When C11H15NO5 (#2) is calculated with r2SCAN+rVV10, the cell volume per atom is 8.6 Å³ per atom.
We ran DFT (r2SCAN) on PdAu3Zn2 (#12) and found that its cell volume per atom is 16.4 Å³ per atom.
We ran DFT (r2SCAN) on K2BrClF8 (#71) and found that its cell volume per atom is 15.8 Å³ per atom.
When AcNpTiO6 (#149) is calculated with DFT (r2SCAN), the cell volume per atom is 15.2 Å³ per atom.
When FrUTe2 (#194) is calculated with r2SCAN+rVV10, the cell volume per atom is 42.3 Å³ per atom.
We ran DFT (r2SCAN) on Sc8Ag2Zn (#12) and found that its cell volume per atom is 22.0 Å³ per atom.
We ran r2SCAN+rVV10 on C13H11N7O3 (#13) and found that its cell volume per atom is 9.8 Å³ per atom.
When Ba2PtAu3Ga4 (P-4m2) is calculated with DFT (r2SCAN), the cell volume per atom is 22.4 Å³ per atom.
We ran DFT (r2SCAN) on Ca3LaIn4 (#123) and found that its cell volume per atom is 28.9 Å³ per atom.
When Rb2Tm2PuS6 (#12) is calculated with r2SCAN+rVV10, the cell volume per atom is 28.5 Å³ per atom.
When CaLa2Y4 (#166) is calculated with DFT (r2SCAN), the cell volume per atom is 36.0 Å³ per atom.
When SrRhSn2 (#63) is calculated with DFT (r2SCAN), the cell volume per atom is 25.8 Å³ per atom.
When TlFeC3O4N (P213) is calculated with DFT (r2SCAN), the cell volume per atom is 17.4 Å³ per atom. In experiments on TlFeC3O4N (P213), the volume is 17.35 Å³/atom (diffraction).
We ran DFT (r2SCAN) on YScPdZn (#216) and found that its cell volume per atom is 20.1 Å³ per atom.
When BaScAu2Sb2 (#164) is calculated with r2SCAN+rVV10, the cell volume per atom is 25.8 Å³ per atom.
When YRuH4 (#14) is calculated with DFT (r2SCAN), the cell volume per atom is 8.9 Å³ per atom.